{"formula": "tetragonal LaNaPI", "sg": "P4/mmm", "xc": "PET-OMat-S (machine-learned potential)", "bulk modulus B_0 [GPa]": 39}
{"formula": "B2 AgMg", "sg": "Pm3̄m", "case": "(001) in-plane biaxial strain of +3%", "xc": "PW91", "calculated band gap E_g [eV]": 0.00, "observed": "unstrained AgMg (Pm-3m): band gap 0 eV (metallic, no gap)"}
{"formula": "orthorhombic TaKO₃", "sg": "Cmcm", "xc": "GGA-PBE", "remark": "without LO-TO splitting", "maximum zone-center phonon frequency (no LO-TO splitting) [1/cm]": 875, "observed": "TaKO3 (phase not stated): highest zone-centre phonon 829 cm⁻¹ (2 K, LO4 mode, normalized to zero stress, stress-induced Raman)"}
{"formula": "orthorhombic ZnNi₂TiSr", "sg": "Amm2", "case": "(001) in-plane biaxial strain of -1%", "xc": "r²SCAN", "lattice constant a [Å]": 3.204, "length of lattice vector b [Å]": 3.734, "c [Å]": 15.21, "density [g/cm^3]": 5.811, "nearest-neighbor distance averaged over all atoms [Å]": 2.489, "shortest bond length from Sr to its first coordination sphere [Å]": 3.006}
{"formula": "orthorhombic MnTiCaSrO₆", "sg": "Pmmm", "xc": "RPBE", "maximum site-projected spin moment [μB]": 2.595}
{"formula": "hexagonal AlTa₈TiC₆", "sg": "P6̄m2", "case": "(0001) in-plane biaxial strain of +2.4%", "xc": "GGA-PBEsol", "lattice strain Δd/d_0 of the (0001) planes [%]": -1.614}
{"formula": "LiNbO3-type TaLiO₃", "xc": "GGA-PBEsol", "elastic stiffness constant C33 [GPa]": 275.7, "elastic stiffness constant C44 [GPa]": 97.63, "observed": "C33 275 GPa (trigonal, single crystal, constant electric field), C44 96.8 GPa (single crystal, 298 K)"}
{"formula": "orthorhombic Pb₂GeSiO₈", "sg": "Cmm2", "xc": "GGA-PBEsol", "bulk modulus B_0 [GPa]": 178}
{"formula": "tetragonal rutile SnO₂", "xc": "DFT-LDA", "total energy with respect to the P6222 structure [meV per atom]": -625.4}
{"formula": "tetragonal TiCuRbN₂", "sg": "P4̄m2", "xc": "PET-OMat-S+D3(BJ) (machine-learned potential)", "remark": "without LO-TO splitting", "maximum zone-center phonon frequency (no LO-TO splitting) [1/cm]": 537}
{"formula": "NbOSe", "case": "sheet", "xc": "PW91", "remark": "doubtful", "work function φ [eV]": 5.32}
{"formula": "cubic Ti₂SrBaO₆", "sg": "Fm3̄m", "xc": "rSCAN", "remark": "doubtful: it includes the strain energy of another functional's geometry", "formation energy [eV per atom]": -3.43}
{"formula": "tetragonal MgNaAs", "sg": "P4/nmm", "xc": "GGA-PBEsol", "remark": "without LO-TO splitting", "maximum zone-center phonon frequency (no LO-TO splitting) [1/cm]": 308}
{"formula": "LaKO2", "sg": "P63/mmc", "case": "at 0.5 GPa", "xc": "GGA-PBEsol", "lattice constant a [Å]": 3.736, "c [Å]": 14.27, "density [g/cm^3]": 4.043, "nearest-neighbor distance averaged over all atoms [Å]": 2.436, "shortest bond length from La to its first coordination sphere [Å]": 2.434, "longest La bond length in the first coordination shell [Å]": 2.434, "observed": "LaKO2 (α-NaFeO2 type, R-3m) at ambient pressure: density 4.72 g/cm³ (X-ray density)"}
{"formula": "rhombohedral MoW₃", "sg": "R3̄m", "xc": "GGA-PBE", "remark": "doubtful: it includes the strain energy of another functional's geometry", "formation energy [eV per atom]": 0.01}
{"formula": "Ni4SiGe3", "sg": "Pm", "xc": "DFT-LDA", "mean density of states in a window of roughly ±0.2 eV centred on E_F [states/eV per atom]": 0.283}
{"formula": "calcite-type MnCO₃", "case": "spin-restricted", "xc": "PBEsol+U", "calculated band gap E_g [eV]": 0.00}
{"formula": "orthorhombic Co₄Tb₃P₄", "sg": "Pmmm", "xc": "GGA-PBE", "lattice constant a [Å]": 3.825, "length of lattice vector b [Å]": 3.861, "c [Å]": 11.52}
{"formula": "Hf2SnPtS8", "sg": "P2/m", "xc": "r2SCAN+rVV10", "remark": "doubtful: it includes the strain energy of another functional's geometry", "formation energy [eV per atom]": -1.22}
{"formula": "tetragonal HfAl₂PbO₆", "sg": "I4̄2m", "xc": "MACE-MPA-0 (machine-learned potential)", "volume [Å^3/atom]": 10.7}
{"formula": "trigonal MoZrN₂", "sg": "P3̄m1", "case": "(112̄0) in-plane biaxial strain of +1%", "xc": "SevenNet-l3i5 (machine-learned potential)", "strain energy E_s [meV per atom]": 2.716, "average in-plane stress (tensile positive) [GPa]": 3.870}
{"formula": "monoclinic CoIr₅Si₂Ge", "sg": "Pm", "xc": "r²SCAN", "remark": "doubtful: it includes the strain energy of another functional's geometry", "formation energy [eV per atom]": -0.30}
{"formula": "orthorhombic Cu₂ClI", "sg": "Pmc2₁", "xc": "GGA-PBE", "volume [Å^3/atom]": 24.2}
{"formula": "tetragonal Al₂O₃", "sg": "P4̄m2", "xc": "SevenNet-l3i5 (machine-learned potential)", "volume [Å^3/atom]": 10.4, "observed": "Al2O3 (R-3c): volume 8.48 Å³/atom (diffraction)"}